Simulation summary

high cristobalite (O2Si) / PBEsol / V/N 17.1 Å^3/atom [experiment: volume = 15.04 Å³/atom (diffraction)]
Nb6O16Pb [Amm2, orthorhombic] / r2SCAN+rVV10 / V/N 12.9 Å^3/atom
Hf2Zr2S7Se [P3m1] / rev-vdW-DF2 / V/N 22.5 Å^3/atom
Cs3Nb2S11 [C2/c] / PET-OMAD-S (machine-learned potential) / V/N 29.8 Å^3/atom [experiment: Cs3Nb2S11 (P21/c): volume = 29.50 Å³/atom (diffraction)]
Fe3Al [Fm-3m], -1.2% uniaxial strain along [111] / LDA (remark: doubtful) / V/N 10.5 Å^3/atom
Cs3NbO4 [Imm2, orthorhombic] / vdW-DF / V/N 27.6 Å^3/atom
N4NbRuTi2 [R3m, rhombohedral] / PBEsol / V/N 9.8 Å^3/atom
GaLiSe2 [P-4m2, tetragonal] / SevenNet-0 (machine-learned potential) / V/N 24.0 Å^3/atom [experiment: GaLiSe2 (Pna21): volume = 22.98 Å³/atom (diffraction)]
AsBaBiMg2 [P3m1, trigonal], Cm atomic arrangement with 50% mixed pairs / HSE06 / V/N 30.4 Å^3/atom
Y3MnAl3Si2 [P-62m] / optPBE-vdW / V/N 19.4 Å^3/atom
MoReSe6Ta [Cm, monoclinic] / rev-vdW-DF2 / V/N 20.8 Å^3/atom
C3N2NbRu4 [R-3m, rhombohedral] / PBEsol / V/N 10.2 Å^3/atom
C10H4N2S2 [P21/c], +1% biaxial strain in the (010) plane / rVV10 / V/N 12.3 Å^3/atom [experiment: unstrained C10H4N2S2 (P21/c): volume = 12.86 Å³/atom (293 K, diffraction)]
CaH5Ti [Imma, orthorhombic] / r2SCAN / V/N 11.2 Å^3/atom
Ag2ScSbSe4 [Cmme] / PBEsol / V/N 22.0 Å^3/atom
AgNbO4Zn [I-4, tetragonal] / PET-OMat-S+D3(BJ) (machine-learned potential) / V/N 16.6 Å^3/atom
HfSe6SnZr [P312, trigonal] / rev-vdW-DF2 / V/N 25.7 Å^3/atom
BaBi2Zn2 [I4/mmm, tetragonal], +0.5% uniaxial deformation along [110] / PBEsol / V/N 27.4 Å^3/atom
γ-GaSe [R3m, rhombohedral], +1.6% uniaxial deformation along [1-100] / HSE06+D3 / V/N 25.2 Å^3/atom [experiment: unstrained GaSe (P63/mmc): volume = 24.24 Å³/atom (diffraction)]
In5GaAlN7 [R3m] / GFN1-xTB (tight binding) / V/N 13.3 Å^3/atom
Y2RuZnC [P4/mmm], +1% biaxial strain in the (100) plane / r2SCAN / V/N 19.3 Å^3/atom
CdMg2Te4Zn [C2, monoclinic] / r2SCAN / V/N 32.7 Å^3/atom
C3H3BrN2O3 [P21/m, monoclinic] / r2SCAN+D3(BJ) / V/N 11.7 Å^3/atom
MgRh6Cu [C2/m] / PBEsol / V/N 13.6 Å^3/atom
inverse spinel Mg2O4Ti [Imma, orthorhombic], under biaxial strain of +1.5% in the (001) plane / rigid-ion Morse (force field) / V/N 11.1 Å^3/atom
LiMnPt2 [Fm-3m, cubic] / MACE-MPA-0 (machine-learned potential) (remark: not the ground state) / V/N 14.0 Å^3/atom
Al2InN4Y [P3m1, trigonal] / PBEsol / V/N 13.4 Å^3/atom
HfZr3Sn2As2 [P3m1] / SevenNet-0 (machine-learned potential) / V/N 22.4 Å^3/atom
AlC2Fe6Sn [P4/mmm, tetragonal], P4/mmm atomic arrangement with 67% mixed pairs / r2SCAN / V/N 11.3 Å^3/atom
SSeTeZn3 [Imm2, orthorhombic], +3% uniaxial deformation along [010] / r2SCAN / V/N 23.7 Å^3/atom
GaN2Sb [R-3m, rhombohedral] / r2SCAN-L / V/N 12.5 Å^3/atom
V3PdCu [I4mm] / PET-OMat-S (machine-learned potential) / V/N 13.5 Å^3/atom